Calculated properties

According to r2SCAN+rVV10, the manganese arsenide Mn7As3 (P4/nmm) has a highest magnetic moment on any atom of 3.96 μB, a magnetization of 0.24 T, a magnitude of the spin polarization at the Fermi level of 57 % and an energy of the lowest non-ferromagnetic order relative to the ferromagnetic state of -138 meV per magnetic atom.

At the r2SCAN+U+rVV10 level, the chromium niobium oxide CrNbO5 (P4/n) shows a highest magnetic moment on any atom of 0.85 μB, a magnetization of 0.13 T, a magnitude of the spin polarization at the Fermi level of 100 % and an energy of the lowest non-ferromagnetic order relative to the ferromagnetic state of 11 meV per magnetic atom.

According to r2SCAN meta-GGA, the indium tungsten oxide In2W2O5 (C2/m) has a highest magnetic moment on any atom of 0.09 μB, a magnetization of 0.01 T and a magnitude of the spin polarization at the Fermi level of 67 %.

At the r2SCAN meta-GGA level, V4MnFe3 (P4/mmm) shows a highest magnetic moment on any atom of 2.87 μB, a magnetization of 0.62 T and a magnitude of the spin polarization at the Fermi level of 1 %.

At the r2SCAN+U level, the zinc scandium chromium oxide ZnSc2CrO6 (P-1) shows a highest magnetic moment on any atom of 1.70 μB, a magnetization of 0.21 T and an energy of the lowest non-ferromagnetic order relative to the ferromagnetic state of 3 meV per magnetic atom.

According to r2SCAN meta-GGA, L10 MnIr has a highest magnetic moment on any atom of 3.42 μB, a magnetization of 0.00 T, a magnitude of the spin polarization at the Fermi level of 0.00 % and an energy of the lowest non-ferromagnetic order relative to the ferromagnetic state of -185 meV per magnetic atom.

According to r2SCAN meta-GGA, Mg4Mn3Ga3Ge2 (P-6m2) has a highest magnetic moment on any atom of 3.57 μB, a magnetization of 0.00 T, a magnitude of the spin polarization at the Fermi level of 0.00 % and an energy of the lowest non-ferromagnetic order relative to the ferromagnetic state of -108.8 meV per magnetic atom.

According to r2SCAN+U, Al1 B1 O4 V1 (Pnma) has a highest magnetic moment on any atom of 2.18 μB, a magnetization of 0.00 T and an energy of the lowest non-ferromagnetic order relative to the ferromagnetic state of -102 meV per magnetic atom.

At the r2SCAN meta-GGA level, the ruthenium rhenium oxide RuReO4 (P-421m) shows a highest magnetic moment on any atom of 0.55 μB, a magnetization of 0.00 T, a magnitude of the spin polarization at the Fermi level of 0.00 % and an energy of the lowest non-ferromagnetic order relative to the ferromagnetic state of -10 meV per magnetic atom.

At the DFT (PBEsol) level, the chromium thorium nitride Cr3Th4N8 (I4/mmm) shows a highest magnetic moment on any atom of 1.13 μB, a magnetization of 0.00 T, a magnitude of the spin polarization at the Fermi level of 0.00 % and an energy of the lowest non-ferromagnetic order relative to the ferromagnetic state of -57 meV per magnetic atom.

At the r2SCAN meta-GGA level, the Ti-Mo compound Ti3Mo (Fm-3m) shows a highest magnetic moment on any atom of 1.08 μB, a magnetization of 0.47 T and a magnitude of the spin polarization at the Fermi level of 18 %.

According to r2SCAN+rVV10, Mn2Te2Se (C2/m) has a highest magnetic moment on any atom of 4.05 μB, a magnetization of 0.00 T, a magnitude of the spin polarization at the Fermi level of 0.00 % and an energy of the lowest non-ferromagnetic order relative to the ferromagnetic state of -30 meV per magnetic atom.

At the r2SCAN+rVV10 level, the lanthanum zinc nickel sulfide La2ZnNiS5 (Pnma) shows a highest magnetic moment on any atom of 1.45 μB, a magnetization of 0.00 T and an energy of the lowest non-ferromagnetic order relative to the ferromagnetic state of -10 meV per magnetic atom.

According to r2SCAN meta-GGA, the barium iron iridium arsenide Ba2Fe3IrAs4 (Ibam) has a highest magnetic moment on any atom of 2.90 μB, a magnetization of 0.00 T, a magnitude of the spin polarization at the Fermi level of 0.00 % and an energy of the lowest non-ferromagnetic order relative to the ferromagnetic state of -203 meV per magnetic atom.

At the r2SCAN+U+rVV10 level, Co3 O5 Te1 (P-1) shows a highest magnetic moment on any atom of 2.57 μB, a magnetization of 0.16 T and an energy of the lowest non-ferromagnetic order relative to the ferromagnetic state of -28 meV per magnetic atom.

According to r2SCAN+rVV10, iron disulphide (I-42d) (remark: the magnetic order is undecided) has a highest magnetic moment on any atom of 2.50 μB, a magnetization of 0.00 T and a magnitude of the spin polarization at the Fermi level of 0.00 %.

According to r2SCAN meta-GGA, the hafnium niobium oxide HfNb2O5 (P-1) has a highest magnetic moment on any atom of 0.23 μB, a magnetization of 0.00 T and an energy of the lowest non-ferromagnetic order relative to the ferromagnetic state of -13 meV per magnetic atom.

At the r2SCAN meta-GGA level, Fe6 O12 Te1 (R-3) shows a highest magnetic moment on any atom of 3.64 μB, a magnetization of 0.00 T and an energy of the lowest non-ferromagnetic order relative to the ferromagnetic state of -274 meV per magnetic atom.

According to r2SCAN meta-GGA, the potassium titanium bismuth telluride KTi2BiTe (I4mm) has a highest magnetic moment on any atom of 1.49 μB, a magnetization of 0.00 T, a magnitude of the spin polarization at the Fermi level of 0.00 % and an energy of the lowest non-ferromagnetic order relative to the ferromagnetic state of -15 meV per magnetic atom.

At the r2SCAN meta-GGA level, the cobalt palladium germanide Co2Pd16Ge9 (Amm2) (remark: the magnetic order is undecided) shows a highest magnetic moment on any atom of 1.98 μB, a magnetization of 0.11 T, a magnitude of the spin polarization at the Fermi level of 5 % and an energy of the lowest non-ferromagnetic order relative to the ferromagnetic state of -6 meV per magnetic atom.

At the r2SCAN meta-GGA level, Ge1 Mo1 O4 (P-1) shows a highest magnetic moment on any atom of 0.32 μB, a magnetization of 0.00 T and an energy of the lowest non-ferromagnetic order relative to the ferromagnetic state of -5 meV per magnetic atom.

According to r2SCAN meta-GGA, the magnesium molybdenum oxide MgMoO (P4/mmm) (remark: the magnetic order is undecided) has a highest magnetic moment on any atom of 0.23 μB, a magnetization of 0.05 T, a magnitude of the spin polarization at the Fermi level of 10 % and an energy of the lowest non-ferromagnetic order relative to the ferromagnetic state of 0.0 meV per magnetic atom.

According to r2SCAN+U+rVV10, Al1 Cl4 O2 W1 (Cmcm) (remark: the magnetic order is undecided) has a highest magnetic moment on any atom of 0.40 μB, a magnetization of 0.06 T and an energy of the lowest non-ferromagnetic order relative to the ferromagnetic state of 0.0 meV per magnetic atom.

At the r2SCAN meta-GGA level, the Fe-Mo-Al compound Fe2MoAl (Fm-3m) shows a highest magnetic moment on any atom of 2.23 μB, a magnetization of 0.00 T, a magnitude of the spin polarization at the Fermi level of 0.00 % and an energy of the lowest non-ferromagnetic order relative to the ferromagnetic state of -260 meV per magnetic atom.

At the r2SCAN meta-GGA level, Heusler Rh2MnGe (Fm-3m) shows a highest magnetic moment on any atom of 3.87 μB, a magnetization of 1.06 T, a magnitude of the spin polarization at the Fermi level of 83 % and an energy of the lowest non-ferromagnetic order relative to the ferromagnetic state of 144 meV per magnetic atom. Experimentally, Rh2MnGe (Fm-3m) has a net moment of 1.16 μB/atom.

At the r2SCAN+rVV10 level, As3 Co1 Cu1 Mg1 Zn2 (R3m) shows a highest magnetic moment on any atom of 1.75 μB, a magnetization of 0.00 T, a magnitude of the spin polarization at the Fermi level of 0.00 % and an energy of the lowest non-ferromagnetic order relative to the ferromagnetic state of -9 meV per magnetic atom.

At the r2SCAN+rVV10 level, Th2Co3P2N2 (I4mm) (remark: the magnetic order is undecided) shows a highest magnetic moment on any atom of 0.85 μB, a magnetization of 0.00 T, a magnitude of the spin polarization at the Fermi level of 0.00 % and an energy of the lowest non-ferromagnetic order relative to the ferromagnetic state of -3.6 meV per magnetic atom.

At the r2SCAN+U level, Mn3Fe8O16 (Ama2) shows a highest magnetic moment on any atom of 4.05 μB, a magnetization of 0.51 T and an energy of the lowest non-ferromagnetic order relative to the ferromagnetic state of -248 meV per magnetic atom.

At the r2SCAN+rVV10 level, CmSI (Pmmn) shows a highest magnetic moment on any atom of 6.68 μB, a magnetization of 0.00 T and an energy of the lowest non-ferromagnetic order relative to the ferromagnetic state of -15 meV per magnetic atom.

According to r2SCAN meta-GGA, B2 MnZn has a highest magnetic moment on any atom of 3.82 μB, a magnetization of 0.00 T, a magnitude of the spin polarization at the Fermi level of 0.00 % and an energy of the lowest non-ferromagnetic order relative to the ferromagnetic state of -27.1 meV per magnetic atom. When Mn0.50Zn0.50 (alloy, β1, CsCl type, Pm-3m) is measured, the ordered moment is 3.4 μB (for Mn, canted, total Mn moment, neutron diffraction).

At the r2SCAN+U level, the zinc platinum chromium oxide ZnPtCrO3 (P3m1) (remark: the magnetic order is undecided) shows a highest magnetic moment on any atom of 2.46 μB, a magnetization of 0.00 T, a magnitude of the spin polarization at the Fermi level of 0.00 % and an energy of the lowest non-ferromagnetic order relative to the ferromagnetic state of -1 meV per magnetic atom.

According to r2SCAN meta-GGA, the lanthanum hafnium nitride La3Hf4N3 (P-3) (remark: the magnetic order is undecided) has a highest magnetic moment on any atom of 0.24 μB, a magnetization of 0.01 T, a magnitude of the spin polarization at the Fermi level of 7 % and an energy of the lowest non-ferromagnetic order relative to the ferromagnetic state of 0.0 meV per magnetic atom.